Calculated properties

Boltzmann equation in PET-MAD, on a structure that the potential relaxed and DFT didn't run on MgAl3SiAs5 (space group P1, triclinic), temperature: 300 finished: wave-like tunneling fraction of κL at room temperature from the Boltzmann transport equation with a machine learning potential = 0.23 %, four-phonon scattering fraction for heat-carrying phonons at room temperature (BTE, MLIP) = 9.8 %, Λ at κ_cum/κL = 0.5 (MLP-based phonon BTE, 300 K) = 299.9 nm, lattice thermal conductivity κa at room temperature (Boltzmann transport, ML potential) = 34.26 W m⁻¹ K⁻¹, lattice thermal conductivity κb at room temperature from BTE calculations with an ML potential = 33.89 W m⁻¹ K⁻¹, κph ∥ c (300 K, BTE, ML potential) = 33.31 W m⁻¹ K⁻¹
r2SCAN+rVV10 run on HfSn2SeS3 (space group Pnma, orthorhombic) finished: B0 = 35 GPa
r2SCAN+rVV10 run on CuMgInTe3 (space group Cm, monoclinic) finished: G-modulus = 18 GPa, Young's modulus of elasticity = 47 GPa
DFT (r2SCAN) run on Mg2AgIn (space group P4/mmm, tetragonal), spin-orbit: if heavy finished: r2SCAN square-wire resistivity ρ (w = 8 nm, T = 300 K, any SOC correction included) = 15.0 uOhm cm
DFT (r2SCAN) run on Ge3As4 (space group P-43m, cubic) finished: formation energy from the elements = 0.0 eV atom⁻¹
DFT (r2SCAN) run on KBa3Bi2In2O12 (space group R-3m) finished: volume per atom = 15 Å^3/atom
DFT (PBEsol) run on Sc3Ni2Si7 (space group Cmmm, orthorhombic) finished: theoretical band gap Eg = 0.0 eV
DFT (r2SCAN) run on Fe7Ga5Al19 (space group R3, rhombohedral) finished: formation energy from the elements = -0.2 eV atom⁻¹
DFT (r2SCAN) run on RbZn2Sb2 (space group Pnma) finished: volume per atom = 28 Å^3/atom
DFT (r2SCAN) run on RbNbO3 (space group Cc, monoclinic) finished: volume per atom = 16 Å^3/atom [experiment: RbNbO3 (P-1): volume = 17.24 Å³/atom (diffraction)]
DFT (r2SCAN) run on SrLa2O4 (space group Pnma, orthorhombic), (100)-oriented surface finished: surface energy = 0.8 J m-2
DFT (r2SCAN) run on In3GeO6 (space group Cmc21, orthorhombic) finished: mass density = 6.58 g/cm^3, energy relative to competing phases = 131 meV/atom, atomisation energy per atom = 4.48 eV atom⁻¹, D(EF) = 0.10 per eV per atom
DFT (r2SCAN) run on WMn3B4 (space group Amm2, orthorhombic) finished: magnetic moment = 0.0 μ_B/atom
r2SCAN+rVV10 run on Hf3Mo4S14 (space group P312), (0001) surface finished: surface energy = 0.1 J m-2
r2SCAN+rVV10 run on In2Se3 (space group Cmc21) finished: formation energy from the elements = -0.7 eV atom⁻¹ [experiment: In2Se3 (hexagonal): formation enthalpy = -326.4 kJ/mol, or -0.6766 eV/atom (298 K)]
Boltzmann equation in r2SCAN+rVV10 run on AgAlGeTe4 (space group I-4, tetragonal), temperature: 300 finished: mean κ_lat at room temperature obtained by solving the phonon Boltzmann equation with r2SCAN force constants = 2.51 W m⁻¹ K⁻¹, smallest principal value of the lattice thermal conductivity tensor at room temperature from the Boltzmann transport equation with r²SCAN = 2.48 W m⁻¹ K⁻¹, κL,max/κL,min at room temperature (r2SCAN, BTE) = 1.03, mean fractional phonon linewidth at room temperature from r²SCAN Boltzmann transport calculations = 1.46 %, ratio of coherence conductivity κc to total lattice thermal conductivity κL at room temperature (BTE with the r2SCAN functional) = 1.89 %
DFT (r2SCAN) run on Be7SiN6 (space group P-4m2, tetragonal), (103)-oriented surface (remark: may be polar) finished: surface energy = 2.1 J m-2
r2SCAN with the gap of HSE06, with independent particles run on Cu3PS4 (space group I-42m, tetragonal), gap: HSE06, wavelength: 193, period: 100, width: 30, height: 150 finished: film n at 193 nm = 2.49, optical constant k of the film at 193 nm = 1.18
r2SCAN+rVV10 run on Li2CuSb (space group F-43m, cubic) finished: formation energy from the elements = -0.5 eV atom⁻¹
DD-RSH-CAM with spin-orbit coupling run on CsKSb (space group Pnma, orthorhombic) finished: theoretical DD-RSH-CAM Eg(min. direct) − Eg(fundamental) = 0.00 eV
r2SCAN+D4 run on La2GeI2 (space group R-3m, rhombohedral) finished: magnetic moment = 0.0 μ_B/atom
r2SCAN+rVV10 run on Pd2HfS6 (space group P-3m1, trigonal) finished: mass density = 5.26 g/cm^3, energy relative to competing phases = 88 meV/atom, atomisation energy per atom = 4.53 eV atom⁻¹
HSE06, intrinsic part, bands filled at 300 K run on Pa2TlC (space group R-3m, rhombohedral) finished: σSH (HSE06) = -251 ħ/e S/cm, SHC for spin along the spin-current direction (HSE06) = 44 ħ/e S/cm
hybrid DFT (HSE06) run on Ta3O6(BO3) (space group Imma, orthorhombic) finished: theoretical band gap Eg = 4.0 eV
DFT (r2SCAN) run on CuFeSe2 (space group P-42m, tetragonal) finished: phonon mean free path at 50% cumulative lattice thermal conductivity at room temperature (BTE, r2SCAN) = 155.4 nm, Γ_4ph/Γ_total of heat-carrying phonons (r2SCAN, 300 K) = 14 %
DD-r2SCANH with spin-orbit coupling run on TaCoSi (space group F-43m) finished: theoretical band gap Eg = 1.6 eV
hybrid DFT (HSE06) run on K3Bi2ScS6 (space group P-3m1, trigonal) finished: theoretical direct gap Eg^dir = 2.68 eV
DFT (r2SCAN) run on Na2BaAgCd2P3 (space group C2221, orthorhombic) finished: theoretical band gap Eg = 0.6 eV
r2SCAN, for the best-conducting or the mean polarisation run on Sr4La5C18 (space group P4/mmm, tetragonal) finished: photon energy at which the interband ε2 reaches 1 for the best-conducting or the mean polarization = 0.53 eV, lowest plasmon energy for the most conductive or the average polarisation = 2.17 eV
hybrid DFT (HSE06) run on TlPbF3 (space group R3m) finished: assured electron Fermi-surface complexity factor Nv*K* at the HSE06 level = 3, assured electron DOS mass mde calculated with the HSE06 hybrid functional = 2.13 m0, minimum vertical separation between the two lowest conduction bands near the CBM (HSE06, up to 5 eV) = 0.51 eV, HSE06 DOS effective mass m*d (electron or hole, whichever is larger) = 2.13 m0
r2SCAN+rVV10 run on RaPtH3 (space group C2/c, monoclinic), (110)-oriented surface finished: surface energy = 0.6 J m-2
DFT (r2SCAN) run on Zn6Mn5Ge3N14 (space group P3) finished: G-modulus = 73 GPa, Young's modulus of elasticity = 192 GPa